Calculations on CuMnBaAs2 in I-4m2 with r2SCAN meta-GGA yield an atomic volume of 22.1 Å3/atom.
Calculations on Ca2K2Si2O7 in P63/mcm with DD-RSH-CAM yield a computed Eg of 6.98 eV.
With r2SCAN meta-GGA, we obtain for Ni3Sn-type Ni3Zr (10-10) (spin-restricted) a surface energy per unit area of 2.29 J/m2.
With r2SCAN meta-GGA, we obtain for InBe2CuS4 in I-42m an electron DOS mass of 0.32 mₑ, a m*_DOS,h of 2.26 mₑ, a minimum interband spacing to the next-higher band over near-edge electron states of 0.77 eV, a smallest principal value of the conduction-band effective mass tensor of 0.28 mₑ, a largest principal value of the conduction-band effective mass tensor of 0.49 mₑ and an energy separation between the CBM and the opposite-spin conduction band edge of 0.00 eV.
With HSE06 hybrid DFT, we obtain for SbAsS3 in Pnma a computed Eg of 1.90 eV. Experiment gives SbAsS3 (amorphous) an optical gap of 1.87 eV (film, 298 K, indirect allowed Tauc fit, after 532 nm laser illumination, optical transmission).
Calculations on Fe3Yb2O7 in P63/mmc with r2SCAN meta-GGA yield a formation energy per atom of -2.39 eV atom⁻¹.
With r2SCAN meta-GGA, we obtain for Ga2PtBa3 in C2/c an atomic volume of 33.3 Å3/atom.
With r²SCAN+rVV10, we obtain for Zr3Sc2N4 in C2/m a compression modulus of 202 GPa.
Calculations on Sn3Ti2O10 in Cmm2 with HSE06 hybrid DFT yield a computed Eg of 3.65 eV.
With r2SCAN meta-GGA, we obtain for Fe3Zr2Si (11-20) in P63/mmc a vacuum work function of 4.05 eV.
Calculations on MoGd2O6 in C2/c with r²SCAN+rVV10 yield an atomic volume of 13.1 Å3/atom.
With r²SCAN+rVV10, we obtain for SmNaTe2 in R-3m a formation energy per atom of -1.58 eV atom⁻¹.
With HSE06 hybrid DFT, we obtain for Bi2Pb2Se5 in P-3m1 (remark: without spin-orbit coupling) a computed Eg of 0.74 eV.
With HSE06, as a correction to r²SCAN+rVV10, we obtain for the (110) surface of zinc-blende CdTe in F-43m a HSE06 ionisation potential (IP) of 5.74 eV and an electron affinity χ of the lowest-energy surface calculated with HSE06 of 4.16 eV. In experiments on it, the ionisation energy is 5.78 eV ((110) face). In experiments on CdTe (F-43m), the electron affinity is 4.28 eV.
Calculations on the (110) surface of LaPd3Se4 in Pm-3n with r2SCAN meta-GGA yield a ΔE_ads of undissociated CH4 at the r²SCAN level of -0.13 eV.
Calculations on Sr24CrHf3O32 in P4/mmm with r2SCAN meta-GGA yield a shear modulus G of 59 GPa and an elastic modulus (E) of 147 GPa.
With r2SCAN meta-GGA, we obtain for WMg31C48 in Cm a computed Eg of 0.82 eV.
Calculations on Gd7InMo12O48 in Cm with r2SCAN meta-GGA yield a formation energy per atom of -2.60 eV atom⁻¹.
Calculations on Al8HfC7 (10-14) in R-3m with r2SCAN meta-GGA (remark: on (10−14), next to Al) yield a ΔE‡_diss(H2*, r²SCAN) of 0.37 eV, a DFT-r2SCAN reaction barrier for H2 dissociation starting from the free molecule and clean surface of 0.273 eV and a transition-state energy ETS for dissociative adsorption of H2 (r²SCAN) of 0.27 eV.
Calculations on Bi2Sn2Te5 in P-3m1 with HSE06+D3 yield a magnetic moment per atom of 0.00 μ_B/atom.
With r²SCAN+rVV10, we obtain for Tl3AsSe4 in Pnma an atomic volume of 29.7 Å3/atom.
With r2SCAN meta-GGA, we obtain for L12 Pd3Fe an atomic volume of 14.4 Å3/atom.
Calculations on ordered Mg0.8Hg0.2S (100) in Cmc21 with DD-RSH-CAM, as a correction to r²SCAN yield an ionisation potential of the most stable crystal face calculated with DD-RSH-CAM of 7.53 eV and a depth of the DD-RSH-CAM conduction band minimum below the vacuum level of 3.30 eV.
Calculations on beta-silver metavanadate in Cm with r2SCAN meta-GGA yield a density of 5.51 g/cm³, a formation energy ΔEcp relative to the most competing phases of -11 meV per atom and an atomization energy per atom of 5.07 eV atom⁻¹. Measurements on AgVO3 (orthorhombic) find a density of 5200 kg/m³.